Computed values

- InGaAl2Sb4 in R3m: SevenNet-l3i5 (machine-learned potential) G_Hill 15.85 GPa, polycrystalline Young's modulus (Hill) 41.69 GPa, elastic stiffness c11 62.26 GPa, elastic stiffness c12 27.77 GPa, elastic stiffness c13 23.87 GPa, elastic stiffness c33 63.23 GPa
- TiNbCo4 in Pmma: DFT-PBEsol formation energy -0.27 eV/atom
- beta-Ge3N4 in P6_3/m, uniaxially strained by +1.5% along [0001]: DFT-PBE directional harmonic mean hole mass ⟨1/mh*⟩⁻¹ 1.761 m_0, ΔE vs. the undeformed cell 2.917 meV atom⁻¹, uniaxial stress (+ tensile, − compressive) 4.877 GPa
- Nb2SeS in P-6m2: DFT-PBE lowest optical phonon frequency at Γ (imaginary shown as negative) 143.1 1/cm
- BaSrHfTiO6 in F-43m: DFT-PBE cell volume per atom 13.6 Å³/atom
- AlB2-type CaSi2 in P6/mmm: DFT-r2SCAN cell volume per atom 20.5 Å³/atom; vs measured: CaSi2 (P-3m1): volume 22.25 Å³/atom (diffraction)
- NbWS2Se2 in P3m1: DFT-PBE density of states within about 0.2 eV of the Fermi energy 0.463 states/eV per atom
- Ni3Sn3Sb in Cm: PET-OMat-S (machine-learned potential) G_Hill 43.67 GPa, polycrystalline Young's modulus (Hill) 114.4 GPa
- InGaS2, freestanding sheet: r2SCAN+D4 (remark: doubtful) E_vac − E_VBM 6.79 eV
- GeSnSi4N8 in P1, +2.4% uniaxial strain along [100]: GFN1-xTB (tight binding) cell volume per atom 11.2 Å³/atom
- Ba4Se3S in Pm-3m: LAK polycrystalline Poisson's ratio ν (Hill average) 0.254, polycrystalline longitudinal sound velocity 3.967 km/s, transverse sound velocity vt of the polycrystalline aggregate 2.277 km/s, elastic Debye temperature θD 226.2 K
- BaPbTi2O6 in Pmm2, (010)-plane biaxial strain: -1.6%: DFT-PBEsol cell volume per atom 12.4 Å³/atom